compound  symmetry  case  theory  remark  result  observed
monoclinic LaYFe2CSi2  No. 8  uniaxially strained by -1.2% along [010]  r²SCAN  -  volume per atom 16 Å^3/atom  -
tetragonal Ba5As2OSe  No. 123  -  GGA-PBEsol  -  volume per atom 34 Å^3/atom  -
orthorhombic ErSeI  No. 59  -  rVV10  not the ground state  lattice constant a 4.223 angstrom; b lattice parameter 5.671 angstrom; cell length c 8.671 angstrom; theoretical density 5.968 g/cm³; average nearest-neighbor distance 2.917 angstrom; shortest center-to-vertex distance in the I coordination polyhedron 3.052 angstrom  -
monoclinic PdHF6  No. 12  -0.75% (001) biaxial strain  r²SCAN+D3(BJ)  -  lattice constant a 4.910 angstrom; b lattice parameter 8.132 angstrom; cell length c 5.130 angstrom; theoretical density 4.043 g/cm³; average nearest-neighbor distance 1.595 angstrom; shortest center-to-vertex distance in the Pd coordination polyhedron 1.866 angstrom  -
1T-titanium diselenide  -  uniaxially strained by -1.5% along [1-100]  rev-vdW-DF2  -  reflectivity R(λ = 589 nm) 29.75 %; optical constant n at 589 nm 2.377; k at 589 nm 1.459; optical constant n at 193 nm 1.039; k at 193 nm 1.546  unstrained TiSe2 (P-3m1): refractive index 5.92
Mo2S2SeTe  -  sheet  r²SCAN  doubtful  ionization energy 5.9 eV  -
CuAu-type NbIr  -  -  GGA-PBEsol  -  volume per atom 16 Å^3/atom  volume 15.67 Å³/atom (diffraction)
CdZn3S2Te2  R3m  -  r²SCAN  -  calculated lowest direct band-gap energy E_dir 0.259 eV  -